Simulation summary

At the MS2 level, the (110) facet of B-tantalum pentoxide (9.1 Å thick film) (remark: doubtful: it includes the strain energy of another functional's geometry) shows a surface energy γ of 1.05 J/m2. According to r²SCAN, I substituting for Cl in Cs2CdSnCl6 (Fm-3m) (1 in 18) has a substitutional energy of 1.02 eV. At the r²SCAN level, Cu substituting for Pt in Pt2Sn3 (P63/mmc) (8.33% Cu) shows an a-axis length of 4.372 Å, a lattice parameter c of 13.00 Å, an average distance from the dopant site to its 8 nearest neighbors of 2.760 Å and a volumetric strain based on volume per atom of -0.318 %. At the r²SCAN level, the (010) surface of PtGeTe (Pca21) (6.3 Å film) shows a calculated bandgap of 0.64 eV. At the r²SCAN level, monoclinic Hf6C3O2 (C2/m, monoclinic) shows a B0 of 209 GPa. At the GGA-PBEsol level, the (100) surface of BaCaPt (P4/nmm) (4.7 Å film) shows a work function Φ of 2.32 eV. According to GGA-PBEsol, a neutral Mg vacancy in Mg2Pt3Si (R-3m) (24-atom cell, from the pure elements) has a defect formation energy of 2.00 eV. According to r²SCAN, Zn-site Be in spinel zinc gallate (1 out of 4) has an a-axis length of 8.239 Å, an average distance from the dopant site to its 4 nearest neighbors of 1.781 Å and a volumetric strain based on volume per atom of -3.183 %. According to HSE06, cubic Ba2LaFeO6 (Fm-3m, cubic) (remark: not the ground state) has an arithmetic mean of the Voigt and Reuss shear moduli of 57.25 GPa, an E_Hill of 150.2 GPa, a C11 of 252.1 GPa, a C12 of 73.37 GPa, a C44 of 42.17 GPa and a largest local spin magnetic moment μ_spin of 2.906 μB. According to r²SCAN, Ba-site Hf (site 1 of 2) in trigonal Ba3CaRu2O9 (P-3m1, trigonal) (1 out of 6) (remark: doubtful) has a substitutional energy of -0.45 eV. At the r²SCAN level, the (001) facet of orthorhombic BaCaPb (Pnma, orthorhombic) (9.6 Å thick film) shows a surface energy γ of 0.56 J/m2. According to HSE06, the (10-10) surface of MnSn (P6/mmm) (12.3 Å film) has a work function Φ of 4.25 eV. At the r2SCAN+D3(BJ) level, Sr-site Ba in tetragonal Sr2SnO4 (strontium orthostannate) (P42/ncm, tetragonal) (1 out of 8) shows a calculated largest spacing between adjacent energy levels near the Fermi level of 3.665 eV and a calculated highest occupied to lowest unoccupied eigenvalue gap of 3.665 eV. When undoped Sr2SnO4 (Cmce) is measured, the optical gap is 4.6 eV (roughly, at an unstated temperature, by optical absorption). At the r²SCAN level, the (100) surface of CdHg4S2Se3 (I-4m2) (8.5 Å film) shows a ⟨dNN⟩ of 2.549 Å, a slab thickness between the outermost nuclei of 7.293 Å and a smallest interatomic separation of 2.477 Å. According to HSE06, the (010) facet of monoclinic Ba2ZnNAs (P21/m, monoclinic) (6.2 Å thick film) has a calculated smallest direct gap of 0.849 eV. According to MS0, the (100) surface of ZrAsS (Immm) (7.2 Å film) has a density of states within about 0.2 eV of the Fermi energy of 0.235 states/eV per atom.